CdGeMg2O4 (Pmm2, orthorhombic) by r2SCAN+rVV10 (remark: doubtful: the gap is so narrow that the bands may be inverted) -> electron effective mass m* 0.36 m₀
cobalt tetraborate (CoB4O7) (Cmcm, orthorhombic), spins ferromagnetic by DFT-PBEsol -> formation energy -2.17 eV/atom
CaAuSb (P63mc, hexagonal), +2.4% biaxial strain in the (10-10) plane, other dimensions held by DFT-r2SCAN -> calculated band gap 0.00 eV
AuCu (Pm-3m, cubic) by DFT-HSE06 -> cell volume per atom 14.8 Å3/atom [experiment: AuCu (P4/mmm): volume 14.39 Å³/atom (diffraction)]
CoCuAl2 (I4/mmm, tetragonal), -2% uniaxial strain along [110] by DFT-r2SCAN -> calculated band gap 0.00 eV
K2CrSe2 (Ibam) by PET-OMat-S (machine-learned potential) (remark: not the ground state) -> lowest zone-center optical phonon frequency (negative if imaginary) 41.30 cm⁻¹
wurtzite indium antimonide (P63mc, hexagonal), -1.2% uniaxial strain along [0001] by DFT-r2SCAN -> mean transverse normal strain 0.243 %
dicobalt boride (Co2B) (I4/mcm, tetragonal), +2.4% biaxial strain in the (001) plane by DFT-HSE06 -> magnetic moment per atom 1.08 μB per atom [experiment: unstrained Co2B (Al2Cu type, I4/mcm): saturation moment per atom 0.507 μB (bulk magnetic measurements)]